First-principles data

| Formula | Space group | System | Method | Result | observed |
|---|---|---|---|---|---|
| LiRaFeF6 | P312 | (11-20)-oriented surface, thickness t = 8.0 Å | HISS | net magnetic moment 0.56 μB per atom | - |
| ScSiSe3 | R-3 | sheet, 4 layers | HSE12 | mean electron effective mass 0.47 electron masses | - |
| NbMo6 | R-3 | (10-10)-oriented surface, thickness t = 10.2 Å | r2SCAN+SOC | work function 4.27 eV | - |
| MnFeSi2 | P21 | - | DFT-PBEsol | shortest distance between two atoms 2.244 Å | - |
| CaPtZn2 | R3m | (11-20)-oriented surface, thickness t = 4.4 Å | DFT-r2SCAN | work function 3.04 eV | - |
| BaCu2HfSe4 | I222 | (100)-oriented surface, thickness t = 12.6 Å | DFT-PBEsol | ionization potential 5.16 eV | - |
| CoPt4Ni4 | I4/mmm | (100)-oriented surface, thickness t = 7.9 Å | DFT-r2SCAN | surface energy 2.19 J/m² | - |
| Mo2Se3S | P-1 | - | HSE06+D3(BJ) | volume 19.1 Å³ per atom | - |
| alpha-quartz GeO2 | P3121 | Mo substituting for Ge, 1 in 9 | mBEEF | net spin moment of the cell 2 μB; largest spin moment on one atom 1.634 μB | - |
| Ge5Se6 | C2/m | V_Ge^{0} (site 1 of 3), simulation box of 33 atoms | DFT-r2SCAN | density of states within about 0.4 eV of the Fermi level 0.407 states/eV per atom | - |
| Po | Pm-3m | - | DFT-PBEsol | density of states within about 0.4 eV of the Fermi level 0.581 states/eV per atom; shear modulus (Hill average) 10.78 GPa; Young's modulus (Hill average) 30.28 GPa; elastic constant C11 108.7 GPa; elastic constant C12 24.55 GPa; elastic constant C44 2.14 GPa | - |
| YAgSn | - | (10-10) film, about 8 Å thick, with Cd for the outermost Ag | vdW-DF-C09 | density of states within about 0.2 eV of the Fermi level 0.723 states/eV per atom | - |
| Rh3Ga | Pmmn | (100)-oriented surface, thickness t = 8.7 Å | DFT-PBEsol | surface energy 1.90 J/m² | - |
| Ta2NbCN2 | P3m1 | O substituting for N (next to 6 Ta), 1 in 8 | DFT-PBEsol | substitution energy -1.44 eV | - |
| AgInS2 | Pna21 | (100)-oriented surface, thickness t = 3.5 Å | HSEsol | computed smallest direct gap 3.135 eV | bulk AgInS2 (Pna21): band gap 2.01 eV (10 K, photoluminescence) |
| Pd3In7 | Im-3m | Sn_In (4-fold site), on 1 of 28 sublattice sites | vdW-DF3-opt2 | density of states within about 0.4 eV of the Fermi level 0.234 states/eV per atom | - |
| SrPbPt2F12 | R-3m | - | SevenNet-0 (machine-learned potential) | volume 14.2 Å³ per atom | - |
| Pb3Ti2SnO9 | Cm | - | DFT-r2SCAN | volume 13.0 Å³ per atom | - |
| Zr2V3Ir | P63/mmc | Hf substituting for Zr, 25% Hf | r2SCAN+SOC | density of states within about 0.4 eV of the Fermi level 0.916 states/eV per atom | - |
| RbYTlInI6 | R3 | - | DFT-r2SCAN | bulk modulus 12 GPa | - |
| Ti2TaAl3 | Cmmm | (010)-oriented surface, thickness t = 11.9 Å | DFT-PBEsol | surface energy 1.76 J/m² | - |
| Sc5GeTe4 | I4/m | (100)-oriented surface, thickness t = 4.6 Å | DFT-r2SCAN | density of states within about 0.2 eV of the Fermi level 0.681 states/eV per atom | - |
| Ca3YAu4 | Im-3m | - | DFT-r2SCAN | lattice constant a 7.180 Å | - |
| delafossite ScCuO2 | R-3m | Hf_Cu, on 1 of 7 sublattice sites | B1WC | computed widest gap near the Fermi level 1.216 eV; computed gap between filled and empty levels 0.000 eV; net spin moment of the cell 1 μB; largest spin moment on one atom 0.397 μB | undoped ScCuO2 (3-layer polytype, R-3m): optical gap 3.88 eV (powder, UV-vis absorption spectra) |